With DFT (LDA), we obtain for the monoclinic Au₃InSbBi(001) surface (space group P2₁/m, no. 11) (d_slab = 8.8 Å) a work function φ of 4.63 eV.
Calculations on a neutral Fe-on-Ga antisite in Sc3FeGa3Sn2 (space group P-62m) (27-atom cell, from the pure elements) with PET-OMat-S (machine-learned potential) yield an E_form of 0.76 eV.
With DFT-PBEsol, we obtain for the cubic NiInGe(110) surface (space group F4̄3m, no. 216) (d_slab = 10.4 Å) an E_surf of 1.06 J m⁻².
With GAM, we obtain for the ε-trinickel nitride(112̄0) surface (d_slab = 9.1 Å) a work function φ of 4.39 eV.
Calculations on the tetragonal Al₅CuRh₄(101) surface (space group P4/mmm, no. 123) (d_slab = 11.6 Å) with DFT-r2SCAN yield an average nearest-neighbor distance of 2.502 angstrom, a slab thickness d between the centres of the outermost atoms of 10.96 angstrom and a shortest interatomic distance d_min of 2.430 angstrom.
Calculations on the stannite CdAg₂GeSe₄(100) surface (space group I4̄2m, no. 121) (d_slab = 14.7 Å) with DFT-r2SCAN yield an E_vac − E_CBM of 5.23 eV.
Calculations on hexagonal Ga₃CoTi₂ (space group P6₃/mmc, no. 194) with DFT-HSE06 (remark: doubtful: it includes the strain energy of another functional's geometry) yield an enthalpy of formation of -0.46 eV atom⁻¹.
Calculations on trigonal Sn₂Li₆SiF₁₈ (space group P3, no. 143) with PBEsol+D3 yield a calculated band gap of 5.76 eV.
Calculations on the cubic AuSr₂Sb(110) surface (space group Fm3̄m, no. 225) (d_slab = 11.0 Å) with DFT-HSE06 yield a VBM depth below vacuum of 3.31 eV.
Calculations on a slab cut parallel to the (112̄0) plane of InMg₂N (≈8-Å-thick layer with the outermost In substituted by Tl, indices in the ordered crystal's lattice basis) with DFT-HSE06 yield a calculated band gap of 0.00 eV.
Calculations on hexagonal ZnSnSe₂ (space group P6₃mc, no. 186) with RS-DDH yield a calculated largest gap near E_F of 1.195 eV and a calculated ε(lowest unoccupied) − ε(highest occupied) of 1.195 eV.
Calculations on monoclinic AgCuSc₂Ba₂Se₆ (space group Pm, no. 6) with DFT-HSE06 yield an enthalpy of formation of -1.68 eV atom⁻¹.
Calculations on the monoclinic Al₃Y₂Si₂(100) surface (space group C2/m, no. 12) (d_slab = 19.8 Å) with DFT (LDA) (remark: doubtful: it includes the strain energy of another functional's geometry) yield an E_surf of 1.44 J m⁻².
Calculations on Sc5Ir4Ga (space group P4/mmm) with HISS yield a calculated ε(lowest unoccupied) − ε(highest occupied) of 0.000 eV.
With DFT-HSE06, we obtain for a neutral Zn vacancy in Sc3Cu2Zn (space group P-3m1) (36-atom cell) an electronic density of states near the Fermi level (within about 0.4 eV) of 0.547 states/eV per atom.
With r2SCAN+SOC, we obtain for a Hf substitutional on La (site 1 of 2) in hexagonal lanthanum aluminum germanide (space group P6₃/mmc, no. 194) (1 in every 12 substituted) an electronic density of states near the Fermi level (within about 0.4 eV) of 0.384 states/eV per atom.
With DFT-PBEsol, we obtain for the (010) surface of BaScAuS3 (space group P21/m) (3.9 Å film) an E_surf of 0.45 J m⁻².
Calculations on a Ge substitutional on Al in gamma-titanium monoaluminide (1 in every 16 substituted) with DFT (LDA) yield an electronic density of states near the Fermi level (within about 0.4 eV) of 0.865 states/eV per atom.
Calculations on rhombohedral NiMnCa₃O₆ (space group R3̄c, no. 167) with DFT-PBEsol (remark: not the ground state) yield a maximum spin magnetic moment on a single atom of 2.417 μ_B. In the lab, it shows an ordered moment of 2.2 μB (for Mn, neutron powder diffraction).
With DFT-r2SCAN, we obtain for Ti2PtAl3 (space group Imma) an electronic density of states near the Fermi level (within about 0.4 eV) of 0.571 states/eV per atom.
Calculations on an In substitutional on Ga (next to 1 As and 3 P) in hexagonal Ga₃P₂As (space group P6₃mc, no. 186) (1 in every 24 substituted) with DFT-HSE06 yield a calculated largest gap near E_F of 1.763 eV and a calculated ε(lowest unoccupied) − ε(highest occupied) of 1.763 eV.
Calculations on orthorhombic HgCdOSe (space group Pca2₁, no. 29) with DFT-HSE06 (remark: doubtful) yield a calculated E_g (direct) of 0.341 eV.
With DFT-r2SCAN, we obtain for the tetragonal Mo₄V₅(110) surface (space group I4/mmm, no. 139) (d_slab = 6.4 Å) an electronic density of states near the Fermi level (within about 0.2 eV) of 1.136 states/eV per atom.
With DFT-PBEsol, we obtain for tetragonal MoW₂Nb₃ (space group P4/mmm, no. 123) an electronic density of states near the Fermi level (within about 0.4 eV) of 0.695 states/eV per atom.